First-principles data

- orthorhombic Ag1 Au1 In2 (space group #65): DFT (LDA) a-axis lattice constant 3.000 Å, lattice parameter b 5.713 Å, cell length c 9.351 Å, D_calc 11.07 g/cm^3, mean nearest-neighbour (NN) spacing 2.775 Å
- trigonal S3 Se1 Sn2 (space group #156), +1.5% biaxial strain in the (0001) plane: PBE+D3(BJ) a-axis lattice constant 3.768 Å, cell length c 23.17 Å, D_calc 4.809 g/cm^3, mean nearest-neighbour (NN) spacing 2.630 Å, minimum first-shell distance around Se 2.706 Å, longest center-to-vertex distance in the Se coordination polyhedron 2.709 Å
- hexagonal K1 Sb1 Sn1 (space group #186): DFT-PBEsol a-axis lattice constant 4.377 Å, cell length c 12.97 Å, D_calc 4.313 g/cm^3, mean nearest-neighbour (NN) spacing 3.107 Å [experiment: a = 4.35, c = 13.141 Å (diffraction)]
- rhombohedral Bi2 Ni2 Sr1 Ti1 (space group #160), -0.8% biaxial strain in the (0001) plane: DFT-PBEsol a-axis lattice constant 4.336 Å, cell length c 24.13 Å, D_calc 8.504 g/cm^3, mean nearest-neighbour (NN) spacing 2.575 Å, minimum first-shell distance around Ti 2.304 Å, longest center-to-vertex distance in the Ti coordination polyhedron 2.304 Å
- NaCl-type NaI, at 2 GPa: DFT-r2SCAN a-axis lattice constant 6.251 Å, D_calc 4.076 g/cm^3, mean nearest-neighbour (NN) spacing 3.126 Å, minimum first-shell distance around Na 3.126 Å, longest center-to-vertex distance in the Na coordination polyhedron 3.126 Å, volume change -8.800 % [experiment: NaI (Fm-3m) at ambient pressure: a = 6.473 Å, density 3.67 g/cm³]
- tetragonal Al2 P1 Sb1 (space group #123): DFT-r2SCAN a-axis lattice constant 3.848 Å, cell length c 5.415 Å, D_calc 4.280 g/cm^3, mean nearest-neighbour (NN) spacing 2.707 Å
- Mn3Ir2Al3 (space group P-6m2), -1% uniaxial strain along [0001]: DFT-PBE a-axis lattice constant 4.255 Å, cell length c 7.725 Å, D_calc 8.642 g/cm^3, mean nearest-neighbour (NN) spacing 2.490 Å, minimum first-shell distance around Al 2.456 Å, longest center-to-vertex distance in the Al coordination polyhedron 2.801 Å
- NiAs-type CrTe: DFT-PBEsol a-axis lattice constant 4.042 Å, cell length c 5.949 Å, D_calc 7.086 g/cm^3, mean nearest-neighbour (NN) spacing 2.767 Å [experiment: a = 3.981 Å]
- GdLaAg4Sn4 (space group P4mm): DFT-PBEsol a-axis lattice constant 4.464 Å, cell length c 11.76 Å, D_calc 8.523 g/cm^3, mean nearest-neighbour (NN) spacing 2.823 Å, minimum first-shell distance around Ag 2.596 Å, longest center-to-vertex distance in the Ag coordination polyhedron 2.803 Å
- L12 Ni3Si: DFT-PBEsol a-axis lattice constant 3.461 Å, D_calc 8.178 g/cm^3, mean nearest-neighbour (NN) spacing 2.447 Å, minimum first-shell distance around Ni 2.447 Å, longest center-to-vertex distance in the Ni coordination polyhedron 2.447 Å [experiment: a = 3.505 Å (β1, L1_2, phase stable below 1040 C), density 7.905 g/cm³ (Cu3Au type)]
- monoclinic Ge1 O8 Si3 (space group #5): DFT-PBEsol a-axis lattice constant 7.096 Å, lattice parameter b 7.089 Å, cell length c 6.988 Å, D_calc 2.691 g/cm^3, mean nearest-neighbour (NN) spacing 1.633 Å, lattice angle β of the conventional cell 90.27 °
- monoclinic Ge1 Si3 (space group #8), -2% biaxial strain in the (001) plane: DFT-PBEsol a-axis lattice constant 19.78 Å, lattice parameter b 3.812 Å, cell length c 6.770 Å, D_calc 3.236 g/cm^3, mean nearest-neighbour (NN) spacing 2.338 Å, minimum first-shell distance around Si 2.322 Å
- monoclinic Mo1 Si8 W3 (space group #12), at 8 GPa: DFT-PBEsol a-axis lattice constant 12.27 Å, lattice parameter b 3.165 Å, cell length c 8.376 Å, D_calc 9.311 g/cm^3, mean nearest-neighbour (NN) spacing 2.574 Å, minimum first-shell distance around W 2.582 Å
- cubic Cr4 F6 Mg3 O6 (space group #217): PBE+U a-axis lattice constant 8.098 Å
- monoclinic Ca2 Mn1 Nb1 O6 (space group #14): PBE+U a-axis lattice constant 5.537 Å, lattice parameter b 5.717 Å, cell length c 9.395 Å, lattice angle β of the conventional cell 125.6 °
- Si2CGe (space group Cm), -0.5% biaxial strain in the (001) plane: rVV10 a-axis lattice constant 14.88 Å, lattice parameter b 3.177 Å, cell length c 6.391 Å, D_calc 3.157 g/cm^3, mean nearest-neighbour (NN) spacing 1.976 Å, minimum first-shell distance around Si 1.782 Å